Simulation summary

BaZnAsF (space group P4/nmm) by HSE → calculated VBM–CBM gap 1.01 eV
monoclinic BeLiN (space group #14) by HSE → calculated smallest direct gap 4.17 eV
rhombohedral In8Pd6Li(10-10) surface (space group #148) by r²SCAN → electron work function 4.31 eV
Mo2Si (space group I4/mcm) by r²SCAN → Δω = ω(compressed) − ω_0 of the highest Raman-active mode at 1% linear compression 19.8 cm-1
monoclinic BeHo6S5(11-1) surface (space group #12) by r²SCAN → surface formation energy 1.09 J m⁻²
orthorhombic Tb3P2S(103) surface (space group #71) by r²SCAN → surface formation energy 0.81 J m⁻²
monoclinic Ga3ScN4(11-1) surface (space group #8) by r²SCAN → surface formation energy 1.61 J m⁻²
orthorhombic AlIr3Sc2(010) surface (space group #65) by r²SCAN → electron work function 4.15 eV
monoclinic Tm4B6O15 (space group #15) by r²SCAN → electronic dielectric permittivity ε_el (r2SCAN meta-GGA) 3.43
orthorhombic BeGeN2 (space group #33) by G0W0@r2SCAN → G0W0 Fermi surface complexity factor for electrons 1, G₀W₀ conduction-band effective mass in the light-mass direction 0.33 m₀, G0W0 electron effective mass along the heaviest direction 0.37 m₀, assured G₀W₀ conduction-band complexity factor 1, assured conduction-band density of states effective mass in the G0W0 approximation 0.34 m₀
rhombohedral InSc3S6 (space group #146) by r2SCAN+rVV10 → crystallographic density D_x 3.45 g/cm^3, energy relative to the most stable decomposition products 40 meV atom⁻¹, cohesive energy of the solid 5.17 eV per atom
cubic Be5Fe(311) surface (space group #216) by r²SCAN → surface formation energy 2.20 J m⁻²
orthorhombic CrTmB4 (space group #55) by r²SCAN → V/N 9.6 Å3/atom
NiTa2O6 (space group P42/mnm) by r2SCAN+U → V/N 11.3 Å3/atom; vs experiment: volume 11.33 Å³/atom (diffraction)
orthorhombic ZrCa2O4 (space group #55) by HSE → calculated smallest direct gap 5.47 eV, calculated band gap in the presence of spin-orbit coupling 5.46 eV
orthorhombic Pt3MnO6 (space group #65) by r2SCAN+U → MFP above which phonons contribute half of κ_L at 300 K from the Boltzmann transport equation with r²SCAN+U 147.4 nm, four-phonon contribution to the total scattering rate of heat-carrying phonons at 300 K (BTE, r2SCAN+U) 7.8 %, enhancement of lattice thermal conductivity by isotopic purification at 300 K (r2SCAN+U) 0.73 %
monoclinic Hg3SeS2 (space group #5) by HSE → calculated smallest direct gap 2.39 eV, crystallographic density D_x 7.35 g/cm^3, energy relative to the most stable decomposition products 14 meV atom⁻¹
tetragonal Zn2V3 (space group #139) by r²SCAN → bulk modulus K 122 GPa
orthorhombic sodium germanate (space group #36) by HSE → calculated VBM–CBM gap 4.90 eV
IrGa2 (space group Cmcm) by r2SCAN+rVV10 → ratio of the two largest principal plasma energies (smaller/larger) 0.40, solar absorptance of a flat surface 52 %, visible light transmission (VLT) at 10 nm film thickness 31 %, Q_LSP (−ε′/ε″) at 633 nm 0.00, reflectance R at λ = 633 nm 42 %, reflectance difference between polarizations at 633 nm 2 points
orthorhombic HfSc3N4 (space group #65) by r²SCAN → reflectance difference between polarizations at 633 nm 0 points, redness minus yellowness (a* − b*) 31.1
hexagonal TbCsS2 (space group #194) by r²SCAN → formation energy -2.15 eV per atom
α′-CoFe by r2SCAN+DMFT at 600 K with a fixed double counting, paramagnetic, with an assumed rate for phonons → S (DMFT, 600 K) -3.6 μV/K
Pd2In3 (space group P-3m1) by r2SCAN, for the best-conducting or the mean polarisation (remark: above a zero of ε1 at 1.37 eV that is too damped to count) → energy of the lowest-lying plasmon mode for the most conducting or the mean polarization 12.06 eV